compound  symmetry  system  method  remark  result  experimental value
AlSnO3  P-31m  -  DFT (PBEsol)  -  elastic constant C13 54.37 GPa; elastic constant C33 158.6 GPa; elastic constant C44 24.00 GPa; Poisson's ratio (Hill average) 0.314; longitudinal speed of sound in a polycrystal 6.064 km/s; transverse speed of sound in a polycrystal 3.161 km/s  -
CaPdSn  P2_1/c  -  DFT (PBEsol)  -  elastic Debye temperature 183.9 K  -
Sc4TiTe3  Pm-3m  -  GAM  doubtful  net magnetic moment 0.68 μB per atom  -
FeCo10Ni  Pmm2  at 5 GPa  HSEsol  -  net magnetic moment 1.82 μB per atom  -
Fe2Pd3  Cmcm  ↑↓↑↓ spin order  HSE06 hybrid DFT  -  density of states within about 0.4 eV of the Fermi level 0.313 states/eV per atom; largest spin moment on one atom 3.477 μB; energy relative to the parallel start 85.23 meV per Fe atom  -
Pb3Au2Zn2P4  P-3m1  -  r2SCAN meta-GGA  -  volume 21.8 Å³ per atom  -
ordered inverse spinel Zn2TiO4  -  -  DFT (PBEsol)  -  volume 10.8 Å³ per atom  volume 10.81 Å³/atom (diffraction)
InGa3P2Sb2  Cmm2  lattice fixed to that of InAl3P2Sb2  MACE-MPA-0 (machine-learned potential)  -  bulk modulus 61 GPa  -
MoCl6  P-31m  under 2 GPa  evGW0@r²SCAN  -  theoretical band gap 2.38 eV  -
Kr  Im-3m  -  TASK  -  mean electron effective mass 0.54 electron masses  Kr (solid, Fm-3m): electron mass 0.5 m_e (from Wannier series of methyl iodide impurity, impurity absorption spectra)
TaNbO5  Pm  under 10 GPa  r2SCAN meta-GGA  -  volume 12.3 Å³ per atom  -
RuCo5  P-62m  -  r²SCAN+rVV10  -  net magnetic moment 1.67 μB per atom  -
La3GdIn4  P4/mmm  -  PET-OMat-S (machine-learned potential)  -  volume 30.2 Å³ per atom  -
A-type La2O3  -  -  TASK  doubtful  hole mass (harmonic mean over directions) 1.921 m_e  -
LiNbRhTl  F-43m  -  BLYP  -  bulk modulus 116 GPa  -
Co3Ag4Cu  P2/m  biaxially strained by +1.5% in the (001) plane  MS0  -  density of states within about 0.2 eV of the Fermi level 0.382 states/eV per atom; spin polarisation near the Fermi level -33.64 %; largest spin moment on one atom 2.155 μB  -